Formula, Space group, Case, observed, Method, Remark, Result
Zr5TaN6, "Pm, No. 6", "S at the N position (next to 1 Ta and 5 Zr), 1 in 12", -, r2SCAN, -, lattice constant a 3.178 Å; lattice constant b 5.584 Å; lattice constant c 8.429 Å; mean distance from the doped site to its 6 nearest neighbours 2.441 Å; change in volume per atom 3.976 %
TiMnO4, "P2/c, No. 13", -, -, r2SCAN, not the ground state, lattice constant a 4.411 Å; lattice constant b 5.393 Å; lattice constant c 4.868 Å
huntite-type ErAl3B4O12, -, -, "a = 9.283, c = 7.223 Å (296 K, diffraction)", PBEsol, -, lattice constant a 9.300 Å; lattice constant c 7.194 Å
TbCu4In, "F-43m, No. 216", "Sc at the Tb position, 1 in 4", -, PBEsol, -, lattice constant a 7.095 Å; mean distance from the doped site to its 16 nearest neighbours 2.937 Å; change in volume per atom -1.629 %
Ca2PdCuP2, "P-6m2, No. 187", -, -, r2SCAN, -, lattice constant a 4.033 Å; lattice constant c 8.170 Å
AsSeCl, "P6_3mc, No. 186", -, -, r²SCAN+D3(BJ), -, lattice constant a 3.702 Å; lattice constant c 12.12 Å; density 4.371 g/cm³; mean distance to the nearest neighbour 2.627 Å; mean spacing of the layers 6.062 Å
FePd6Al, "P4/mmm, No. 123", "Pb at the Al position, 1 in 4", -, r2SCAN, -, lattice constant a 5.499 Å; lattice constant c 3.902 Å; mean distance from the doped site to its 12 nearest neighbours 2.831 Å; change in volume per atom 2.133 %
Ca3Cu2Zn2P4, "P-3m1, No. 164", -, "a = 4.034, c = 14.604 Å (diffraction)", r2SCAN, -, lattice constant a 4.014 Å; lattice constant c 14.67 Å
chalcopyrite silver aluminum sulfide, "I-42d, No. 122", "Mo at the Al position, 1 in 10", -, HSE06, -, lattice constant a 5.737 Å; lattice constant c 10.47 Å; mean distance from the doped site to its 4 nearest neighbours 2.330 Å; change in volume per atom 0.622 %
VCuAl, "P4/nmm, No. 129", "Ta at the vanadium position, 1 in 8", -, r2SCAN, -, lattice constant a 3.097 Å; lattice constant c 8.443 Å; mean distance from the doped site to its 14 nearest neighbours 2.809 Å; change in volume per atom 2.056 %
L12 CrPt3, -, "Au at the Pt position, 1 in 24", -, r2SCAN, -, lattice constant a 3.901 Å; mean distance from the doped site to its 12 nearest neighbours 2.781 Å; change in volume per atom 0.557 %
chalcopyrite ZnSnAs2, I-42d, -, "a = 5.851, c = 11.704 Å (chalcopyrite, 298 K)", r2SCAN, -, lattice constant a 5.872 Å; lattice constant c 11.74 Å
Ti2InN, R3m, "O substituting for N, 1 in 7", -, r2SCAN, -, lattice constant a 3.052 Å; lattice constant c 21.25 Å; mean distance from the doped site to its 6 nearest neighbours 2.124 Å; change in volume per atom -0.176 %
La2IrPd, P4/mmm, -, -, r2SCAN, -, lattice constant a 3.618 Å; lattice constant c 7.299 Å; density 10.02 g/cm³; mean distance to the nearest neighbour 3.115 Å; shortest distance between two atoms 3.087 Å
Mg3ScPt12, P4/mmm, -, -, r2SCAN, -, lattice constant a 3.941 Å; lattice constant c 15.76 Å
Cd3Zn2SeTe4, "F222, No. 22", -, -, r2SCAN, -, lattice constant a 6.272 Å; lattice constant b 6.273 Å; lattice constant c 31.64 Å
CaBSi, "P-6m2, No. 187", "C at the B position, 8.33% C", -, r2SCAN, -, lattice constant a 3.528 Å; lattice constant c 4.375 Å; mean distance from the doped site to its 3 nearest neighbours 1.980 Å; change in volume per atom -0.961 %
TaIrSi, "Pnma, No. 62", "W at the Ta position, 1 in 8", -, r2SCAN, -, lattice constant a 6.389 Å; lattice constant b 3.773 Å; lattice constant c 7.265 Å; mean distance from the doped site to its 15 nearest neighbours 2.935 Å; change in volume per atom -0.521 %
Co2AlSi2, P-3m1, "As substituting for Co, 1 in 12", -, r2SCAN, -, lattice constant a 3.961 Å; lattice constant c 4.587 Å; mean distance from the doped site to its 11 nearest neighbours 2.619 Å; change in volume per atom 3.571 %
Pt2NiCuAl6, "Cm, No. 8", "Zn at the Pt position (next to 8 Al, 2 Cu and 1 Pt), 1 in 6", -, r2SCAN, -, lattice constant a 12.35 Å; lattice constant b 4.165 Å; lattice constant c 7.225 Å; mean distance from the doped site to its 11 nearest neighbours 2.671 Å; change in volume per atom 0.033 %
Hf4CN3, "C2/m, No. 12", -, -, r2SCAN, -, lattice constant a 5.584 Å; lattice constant b 3.224 Å; lattice constant c 21.10 Å
Ca2In3, "Fdd2, No. 43", -, -, r2SCAN, -, lattice constant a 10.94 Å; lattice constant b 16.12 Å; lattice constant c 6.420 Å
Au4AgCu2Sn5, "P3m1, No. 156", -, -, r2SCAN, -, lattice constant a 4.245 Å; lattice constant c 16.17 Å
Zr3Rh2PdAl3, "P31m, No. 157", "Pt at the Rh position, 1 in 6", -, r2SCAN, -, lattice constant a 7.233 Å; lattice constant c 3.454 Å; mean distance from the doped site to its 9 nearest neighbours 2.790 Å; change in volume per atom 0.440 %